- AgAlGeTe4 [I-4]: r2SCAN+rVV10 average volume per atom 30.9 Å³ per atom
- H5As3O10 [P-1]: r2SCAN+rVV10 average volume per atom 9.9 Å³ per atom [expt.: volume = 10.29 Å³/atom (diffraction)]